DFT results

Experimentally, CdSe (P63mc) has a band gap of 1.8 eV (0 K).
Task: estimate the GW (G0W0@LDA) result for wurtzite CdSe.
Answer: calculated band-gap energy 1.05 eV

As measured, CaFCl (P4/nmm) has a volume of 17.23 Å³/atom (diffraction).
Q: What does PBEsol give for matlockite-type CaFCl?
A: The mean atomic volume is 16.7 Å3/atom.

Task: estimate the PET-OMat-S (machine-learned potential) result for cubic ScZrPt4 in F-43m.
Answer: B_0 192 GPa

Task: estimate the PBE result for rock salt TiC (-1% uniaxial strain along [001]).
Answer: DOS near E_F (about ±0.2 eV) 0.151 states/eV per atom, average Fermi velocity 5.619 10⁵ m/s, strain energy E_s 1.560 meV/atom and uniaxial stress σ (positive in tension) -4.854 GPa

Task: estimate the r²SCAN result for monoclinic Ga4Al3As7 in Cm (Cm order with 52% unlike pairs).
Answer: volumetric mass density 4.598 g/cm^3, mean NN distance 2.454 angstrom, a 17.46 angstrom, lattice parameter b 4.014 angstrom, lattice parameter c 9.821 angstrom and lattice parameter β (conventional cell) 111.9 degrees

Q: What does PET-OMat-S (machine-learned potential) give for monoclinic GeSn2N4 in P21/m (+3% biaxial strain in the (001) plane, other dimensions held)?
A: The strain energy E_s is 24.00 meV/atom and the direction-averaged in-plane stress σ_ip (positive for tension) is 7.730 GPa.

Q: What does revPBE give for monoclinic Ni3Cu5 in Cm (+2.25% biaxial strain in the (001) plane) (remark: doubtful)?
A: The DOS near E_F (about ±0.2 eV) is 0.775 states/eV per atom.

Q: What does vdW-DF-C09 give for trigonal MgZn2O3 in P3m1 (-1.5% biaxial strain in the (0001) plane)?
A: The hole effective mass (harmonic mean over directions) is 0.816 m₀.

Task: estimate the LDA result for AgNiAl3 in R3m.
Answer: DOS near E_F (about ±0.2 eV) 0.493 states/eV per atom

As measured, BaTiO3 (tetragonal, P4mm) has a band gap of 3.2 eV.
Task: estimate the rev-vdW-DF2 result for hexagonal BaTiO3 in P63/mmc.
Answer: calculated band-gap energy 1.66 eV

Q: What does PBE+D3(BJ) give for orthorhombic BrF3 in Cmc21 (+0.5% biaxial strain in the (001) plane)?
A: The calculated band-gap energy is 2.06 eV.

Q: What does EAM (force field) give for WTaAl10 in P312?
A: The B_0 is 70 GPa.

Measurements on NaZnF3 (Pnma) find a formation enthalpy of -1341 kJ/mol, or -2.779 eV/atom (powder, 298 K, quantitative DTA of the reaction NaF + ZnF2).
Task: estimate the PBE result for orthorhombic perovskite NaZnF3.
Answer: formation energy -2.49 eV per atom

Experiment gives AgBr (Fm-3m) a bulk modulus of 40.8 GPa (single crystal, 298 K, from single-crystal elastic constants).
Task: estimate the PBEsol result for rock salt AgBr in Fm-3m (started as P21/m).
Answer: B_0 53 GPa

Task: estimate the rSCAN result for α-SeBr (+1.6% biaxial strain in the (010) plane).
Answer: calculated direct gap E_g,dir 1.531 eV

Task: estimate the SevenNet-l3i5 (machine-learned potential) result for monoclinic RuRh3Co2 in C2/m.
Answer: shear modulus (VRH average) 65.33 GPa, Hill-averaged Young's modulus 177.4 GPa, Poisson's ratio ν_H in the Hill approximation 0.358, polycrystalline longitudinal sound velocity 5.158 km s⁻¹, speed of sound (shear waves, polycrystal) 2.428 km s⁻¹ and Debye temperature (elastic) 344.4 K

Q: What does PBEsol give for Li3Os3PdO8 in R-3m (remark: doubtful: two programs disagree under PBEsol)?
A: The DOS near E_F (about ±0.4 eV) is 0.525 states/eV per atom.

Task: estimate the PET-MAD-S 1.6 (machine-learned potential) result for M'-YTaO4 (-1.2% biaxial strain in the (001) plane).
Answer: strain energy E_s 3.141 meV/atom and direction-averaged in-plane stress σ_ip (positive for tension) -3.501 GPa

Task: estimate the revPBE result for monoclinic WGeO4 in P2/c (remark: doubtful: it includes the strain energy of another functional's geometry).
Answer: formation energy -1.63 eV per atom

Experimentally, V5B2Si (I4/mcm) has a volume of 11.38 Å³/atom (diffraction).
Task: estimate the PBEsol result for V5B2Si in I4/mcm.
Answer: mean atomic volume 10.9 Å3/atom

Q: What does PBEsol give for trigonal CuGaOS in P3m1?
A: The volumetric mass density is 5.069 g/cm^3, the mean NN distance is 2.102 angstrom, the a is 3.463 angstrom, the lattice parameter c is 5.720 angstrom and the mean distance between the sulfur site and the 4 closest atoms is 2.193 angstrom.

Q: What does EAM (force field) give for orthorhombic WMo2Al in Ama2?
A: The mean atomic volume is 16.5 Å3/atom.

Q: What does PBE give for orthorhombic Ti3GeO8 in Cmmm (remark: doubtful: it includes the strain energy of another functional's geometry)?
A: The formation energy is -2.60 eV per atom.

Q: What does r²SCAN give for monoclinic W3VSi8 in P2/m?
A: The mean atomic volume is 13.2 Å3/atom.

Q: What does GFN1-xTB (tight binding) give for monoclinic SnGeSi4N8 in Pm (+1.6% biaxial strain in the (001) plane)?
A: The mean atomic volume is 12.0 Å3/atom.

Q: What does r²SCAN give for monoclinic C3Si5 in Pm?
A: The mean distance between the carbon site and the 4 closest atoms is 1.873 angstrom.

Q: What does AM05 give for cubic TiGe2TaO6 in Fm-3m?
A: The mean atomic volume is 12.0 Å3/atom.

Task: estimate the SevenNet-0 (machine-learned potential) result for rhombohedral Li2NbBiO6 in R3.
Answer: softest optical mode frequency at q = 0 (negative if unstable) 99.49 cm⁻¹

Task: estimate the PBE+D3(BJ) result for trigonal Hf2Zr2S3Se5 in P3m1 (+1% biaxial strain in the (0001) plane) (remark: doubtful: the gap is so narrow that the bands may be inverted).
Answer: m_e* 0.47 m₀

Task: estimate the r²SCAN result for TiTaNbC3 in I4mm (-1.6% biaxial strain in the (001) plane).
Answer: strain perpendicular to the (001) plane 0.735 %

Q: What does r2SCAN+D3(BJ)-ATM give for orthorhombic Hf3WSi8 in Amm2?
A: The DOS near E_F (about ±0.4 eV) is 0.372 states/eV per atom.

Q: What does PET-OMat-S (machine-learned potential) give for orthorhombic Pd3Ag3Sn2 in Pmm2?
A: The formation energy is -0.26 eV per atom.